DFT results

formula; space group; system; theory; remark; result; expt.
GaAlN2; P3m1, #156; neutral vacant aluminum site (site 1 of 3), 48 atoms per supercell; r2SCAN; -; "theoretical widest gap near the Fermi level 1.227 eV; theoretical gap between filled and empty levels 0.373 eV"; -
Mo2SSe3; P3m1, #156; -; r2SCAN0; -; "theoretical widest gap near the Fermi level 1.982 eV; theoretical gap between filled and empty levels 1.982 eV"; -
HgZn3S2Se2; Pmm2; Te substituting for S (next to 4 Zn), 1 in 8; HSE06; -; "theoretical widest gap near the Fermi level 1.634 eV; theoretical gap between filled and empty levels 1.634 eV"; -
SiGeO4; P-4m2; neutral O vacancy (next to 2 Ge), 24-atom cell; HSE06@PBE; -; "theoretical widest gap near the Fermi level 2.601 eV; theoretical gap between filled and empty levels 2.601 eV"; -
HfZr3O8; Pmm2, #25; zirconium-site tantalum (site 2 of 2), 1 in every 6 substituted; PBEsol; doubtful: the moment doesn't fit the electron count, so bands are partly filled on this k-mesh; "theoretical widest gap near the Fermi level 3.811 eV; theoretical gap between filled and empty levels 0.000 eV"; -
rhombohedral BaTiO3; R3m; In substituting for Ti, 25% In; HSE06; -; "theoretical widest gap near the Fermi level 4.146 eV; theoretical gap between filled and empty levels 0.000 eV"; undoped BaTiO3 (P4mm): band gap 3.25 eV
PbCl2-type calcium fluoride; -; neutral vacant fluorine site (3-fold site), 24 atoms per supercell; PBE0@PBE; -; "theoretical widest gap near the Fermi level 6.926 eV; theoretical gap between filled and empty levels 2.341 eV; net spin moment of the cell 1 μB; largest spin moment on one atom 0.033 μB"; undoped CaF2 (fluorite, Fm-3m): band gap 12.2 eV (low temperature)
InGa3As4; P-43m; Sn substituting for Ga, 1 in 12; r2SCAN; -; "theoretical widest gap near the Fermi level 0.332 eV; theoretical gap between filled and empty levels 0.000 eV"; In0.25Ga0.75As (alloy, F-43m): band gap 1.18 eV (film, strained on GaAs, optical measurement)
Zn2SnSiO6; P2_1/c, #14; silicon-site germanium, 1 in every 4 substituted; PBE0@PBE; -; "theoretical widest gap near the Fermi level 4.546 eV; theoretical gap between filled and empty levels 4.546 eV"; -
Ba2SrTi3O9; P4mm, #99; -; PBEsol; -; "theoretical widest gap near the Fermi level 1.810 eV; theoretical gap between filled and empty levels 1.810 eV"; -
BaTiSe2H2; Pmm2, #25; -; WC; -; "theoretical widest gap near the Fermi level 0.641 eV; theoretical gap between filled and empty levels 0.641 eV"; -
Si2N2O; Cmc21; P substituting for O, 25% P; PBEsol; -; "theoretical widest gap near the Fermi level 3.151 eV; theoretical gap between filled and empty levels 0.712 eV"; -
hafnium titanate; Pmn2_1, #31; -; PBEsol; -; "theoretical widest gap near the Fermi level 3.430 eV; theoretical gap between filled and empty levels 3.430 eV"; HfTiO4 (orthorhombic, Pbcn): optical gap 3.42 eV (film, as deposited, indirect allowed transition, XPS Hf:Ti 0.48:0.52, optical absorption)
MgSnGeO5; Amm2, #38; oxygen-site fluorine (site 6 of 6), 1 in every 30 substituted; PBEsol; -; "theoretical widest gap near the Fermi level 1.739 eV; theoretical gap between filled and empty levels 0.000 eV"; -
Zn6S5Se; P3m1; -; HSEsol; -; "theoretical widest gap near the Fermi level 2.693 eV; theoretical gap between filled and empty levels 2.693 eV"; -
GaAlO3; P1; neutral O vacancy (site 6 of 6), 30-atom cell; HSE06@PBE; -; "theoretical widest gap near the Fermi level 3.852 eV; theoretical gap between filled and empty levels 3.852 eV"; GaAlO3 (alloy, R-3c): band gap 6.45 eV (film, XPS energy-loss onset)